At the HSE06+D3 level, Cs2HfCl6 in Fm-3m shows a calculated energy band gap of 5.5 eV. Experimentally, it has an optical gap of 5.6 eV (powder, photoluminescence excitation maximum of the intrinsic 375 nm emission). According to r2SCAN, CrP2 in Cmc21 has a calculated energy band gap of 0.0 eV. According to r2SCAN+rVV10, K2Pb2Te3 in C2/c, monoclinic has a calculated energy band gap of 0.9 eV. According to r2SCAN+rVV10, HfSeS in F-43m, cubic has a calculated energy band gap of 0.6 eV.